| Crystal | Symmetry | System | Method | Remark | Result | experimental value |
|---|---|---|---|---|---|---|
| stannite-type CuZn2GaS4 | - | electron carriers | HSE06 + SOC | - | thermopower at 900 K for a doping level of 1e+18 cm⁻³ -436 μV/K; thermopower at 900 K for a doping level of 1e+19 cm⁻³ -244 μV/K; thermopower at 900 K for a doping level of 1e+20 cm⁻³ -92 μV/K | - |
| paralstonite Ba0.5Ca0.5CO3 | - | - | r²SCAN | signs depend on the cell's orientation | electro-optic coefficient r11 0.51 pm/V; electro-optic coefficient r41 -0.13 pm/V | - |
| InSbSe3 | Cmc21 | electron carriers | r2SCAN + SOC | The undoped crystal's own electrons and holes change the coefficient by 10 μV/K or more up to 10¹⁸ per cm³ at 600 K and up to 10¹⁹ at 900 K, and the second set's often at heavier doping and lower temperature too. Those values hang on the gap, and on giving electrons and holes the same relaxation time. r2SCAN usually makes a gap too narrow. HSE06 gives these bands a gap of 0.58 eV | thermopower at 900 K for a doping level of 1e+18 cm⁻³ -73 μV/K; thermopower at 900 K for a doping level of 1e+19 cm⁻³ -244 μV/K; thermopower at 900 K for a doping level of 1e+20 cm⁻³ -194 μV/K; thermopower at 900 K for a doping level of 1e+21 cm⁻³ -107 μV/K | - |
| RbAg3Se2 | C2/m | - | r²SCAN | - | rubidium phonon band centre 67 cm-1; silver phonon band centre 75 cm-1; selenium phonon band centre 120 cm-1 | - |
| AgCu2NbSe4 | P-42m | - | r2SCAN+rVV10 and r2SCAN | - | electron Fröhlich coupling constant 0.181; polaronic binding energy of a conduction electron 4.8 meV; electron polaron mass 1.1 mₑ; hole Fröhlich coupling constant 0.149; binding energy of the hole polaron 3.9 meV; hole polaron effective mass 0.76 mₑ | - |
| BaSiO3 | R-3m | - | r²SCAN | - | average electronic dielectric constant 3.70; orientationally averaged static dielectric constant ε(0) 21.0; mean energy ⟨ħω⟩ of the polar phonon modes 71 meV; mean phonon energy 49 meV | BaSiO3 (P212121): static permittivity 11.1 (polycrystal, 92.4% dense, Hakki-Coleman resonator) |
| double perovskite Cs2NaYF6 | - | at 300 K | r²SCAN | - | lattice thermal conductivity (kL) 1.0 W/(m·K); monoisotopic lattice thermal conductivity 1.0 W/(m·K); polycrystalline lattice thermal conductivity (100 nm grain size) 0.91 W/(m·K); lattice contribution to the thermal diffusivity 0.50 mm²/s; CV 2.07 MJ/(m³ K); heat-capacity-weighted relative anharmonic linewidth (% of phonon frequency) 6.0 | - |
| ordered Mg0.5Hg0.5O | C2/c | at 300 K | r²SCAN | - | phonon frequency at which cumulative κ_lat reaches 50% of the total 68 cm-1; phonon frequency at which cumulative κ_lat reaches 90% of the total 203 cm-1 | - |